DFT results

La3N2I3 [Cmcm]
functional: r2SCAN+rVV10
average La Bader charge: 1.84 e
average N Bader charge: -1.69 e
average I Bader charge: -0.71 e

CsTlPaBr6 [#163]
functional: r2SCAN+rVV10
formation energy relative to the convex hull: 70 meV per atom
cohesive energy (E_coh): 3.71 eV atom⁻¹
crystal density: 4.77 g/cm3
DFT+SOC formation energy: -1.589 eV atom⁻¹

Y2Rh5Ga4 [Fmmm]
functional: r²SCAN
real part of the relative permittivity at 633 nm: -3.6
imaginary part of the dielectric constant at a wavelength of 633 nm: 18

BaBiO(BO3) [Pnma]
functional: GW (G₀W₀@r2SCAN)
theoretical direct band gap: 5.75 eV
quasiparticle residue at the top of the valence band: 0.76
QP weight at the CBM: 0.83
theoretical band gap including spin-orbit coupling: 5.49 eV
theoretical lowest direct energy gap with spin–orbit effects: 5.54 eV

LiNb3O8 [#15]
functional: HSE06
theoretical direct band gap: 4.45 eV
theoretical band gap including spin-orbit coupling: 4.37 eV
measured: LiNb3O8 (P21/c): band gap = 3.89 eV (powder, optical absorption edge)

AgNiCl4 [#10]
functional: r2SCAN+U+rVV10
formation energy relative to the convex hull: 33 meV per atom
crystal density: 3.95 g/cm3

Fe5Rh6Ge [#10]
functional: r²SCAN
theoretical band-gap energy: 0.00 eV

CsYZnCl6 [P312]
functional: r2SCAN + spin-orbit coupling
r2SCAN band gap with spin-orbit coupling: 4.94 eV

KBiMo2O8 [#164]
functional: r²SCAN
splitting of the top two valence bands: 0.56 eV

Nd2(C3H2O6)3·6H2O [#155]
functional: r2SCAN+rVV10
K/μ: 2.69
longitudinal elastic wave velocity (vl): 5.00 km s⁻¹
speed of sound (transverse waves): 2.50 km s⁻¹
Debye velocity: 2.80 km s⁻¹
Debye temperature (ΘD): 380 K
minimum phonon thermal conductivity: 1.2 W m-1 K-1

Ba2Cu2PtO6 [#8]
functional: r2SCAN+U
largest sphere-integrated spin magnetic moment: 0.49 μ_B

KMg2AlF8 [#12]
functional: r²SCAN
m*h,a: 2.1 mₑ
hole effective mass along [010]: 27 mₑ

LiMgInO3 [#44]
functional: r²SCAN
ΔEf: -2.28 eV atom⁻¹

RbAuBr4 [P21/c]
functional: r2SCAN+rVV10 shifted to the HSE06 gap
theoretical excess of the optical onset over the energy gap: 0.12 eV
direct absorption onset at α = 10 μm⁻¹: 2.62 eV
direct-transition absorption coefficient α(589 nm): 0.00 per μm
ideal solar cell efficiency for a 0.5 μm thick absorber with direct absorption only: 11.0 %

KVOF3 [#12]
functional: HSE06
highest V on-site moment magnitude within atom-centered spheres: 0.73 μ_B
highest O on-site moment magnitude within atom-centered spheres: 0.11 μ_B

CsK(OH)I [#11]
functional: HSE06
theoretical band-gap energy: 4.61 eV